Relaxed structures from a DFT study of anatase TiO2 (I41/amd) with H on 3.12% of the O sites (1.8×10²¹ cm⁻³); periodic array of neutral dopants, at the undoped r2SCAN lattice

They can include metastable forms, forms that only their symmetry keeps from distorting, and reference structures, such as a clean host or a free molecule. Many lattices were held, and may come from another functional.

A doped cell (1 H, 31 O and 16 Ti atoms), relaxed in r2SCAN on the undoped crystal's lattice:
48
Lattice="-7.5551 0 0 0 -7.5551 0 -3.7775 -3.7775 9.58" pbc="T T T"
O -7.555 -6.611 0.807
O -3.778 -6.611 0.822
O -7.555 -2.833 0.777
H -3.778 -2.833 0.796
Ti -3.778 -4.773 1.221
Ti -7.555 -4.715 1.186
Ti -7.555 -0.952 1.186
Ti -3.778 -0.893 1.221
O -5.651 -4.65 1.587
O -1.904 -4.65 1.587
O -5.651 -1.016 1.587
O -1.904 -1.016 1.587
O -7.555 -8.478 3.171
O -3.778 -8.542 3.184
O -7.555 -4.743 3.171
O -3.778 -4.679 3.184
Ti -5.675 -8.509 3.595
Ti -1.88 -8.509 3.595
Ti -5.675 -4.713 3.595
Ti -1.88 -4.713 3.595
O -5.64 -6.611 3.982
O -1.915 -6.611 3.982
O -5.695 -2.833 4.01
O -1.86 -2.833 4.01
O -9.439 -8.5 5.578
O -5.671 -8.5 5.578
O -9.439 -4.721 5.578
O -5.671 -4.721 5.578
Ti -9.473 -6.611 5.963
Ti -5.638 -6.611 5.963
Ti -9.451 -2.833 5.992
Ti -5.659 -2.833 5.992
O -7.555 -6.611 6.381
O -3.778 -6.611 6.377
O -7.555 -2.833 6.425
O -3.778 -2.833 6.403
O -9.434 -10.388 7.997
O -5.676 -10.388 7.997
O -9.447 -6.611 7.965
O -5.663 -6.611 7.965
Ti -7.555 -6.611 8.278
Ti -7.555 -10.388 8.372
Ti -3.778 -10.388 8.392
Ti -3.778 -6.611 8.387
O -3.778 -8.501 8.784
O -3.778 -4.72 8.784
O -7.555 -8.447 8.855
O -7.555 -4.774 8.855
